GaSb-I (110), t_film = 4.4 Å / TPSS / valence band maximum below the vacuum level 4.84 eV; vs lab value: ionisation energy 4.91 eV ((110) face)
chalcopyrite InCuS2 (110), t_film = 3.9 Å / GGA-PBE / valence band maximum below the vacuum level 5.43 eV; vs lab value: InCuS2 (I-42d): ionisation energy 5.05 eV
Ge2Sb2Te5 (010) [#8], t_film = 12.0 Å / GGA-PBEsol / valence band maximum below the vacuum level 4.54 eV
ScN [#225], neutral V_{Sc} defect, 32-atom supercell, N-rich conditions / LDA / E_form 5.34 eV
PdSe2 (010) [#205], t_film = 6.3 Å / LDA / electron work function 5.23 eV; vs lab value: PdSe2 (puckered pentagonal layered, Pbca): work function 4.88 eV (film, 20 layers, Kelvin probe force microscopy)
ordered Ge0.5Si0.5C [#38], Bi_{Ge} defect (site 3 of 3), substitution level 1/8 / rev-vdW-DF2 / length of lattice vector a 6.568 Å / b-axis lattice constant 6.395 Å / unit cell dimension c 11.09 Å / average of the 3 shortest interatomic distances from the doping site 2.059 Å / ΔV_atom/V_atom -0.808 %
ordered Ga0.5Al0.5B2As3 [#8] / GGA-PBE / average distance between Al and its 4 nearest neighbours 2.410 Å / average distance between B and its 4 nearest neighbours 2.137 Å
CdHg3Zn2Te6 [P3m1], neutral Te vacancy (site 6 of 6), 36-atom cell, from the pure elements / optB86b-vdW (remark: doubtful: it includes the strain energy of another functional's geometry) / E_form 0.85 eV
AgAuNi4Sn4 [Pm], As substituting for Sn (site 2 of 4), 25% As / PW91 / electronic density of states near the Fermi level (within about 0.4 eV) 0.394 states/eV per atom
In2GaP3 [P3m1] / PET-OMAD-S (machine-learned potential) / heat of formation -0.24 eV per atom
hexagonal Rb3Sb (0001) [#194], t_film = 11.1 Å / GGA-PBEsol / surface energy 0.17 J/m2
Sn6Cu2Au3Co [#164] / GGA-PBEsol / compression modulus 99 GPa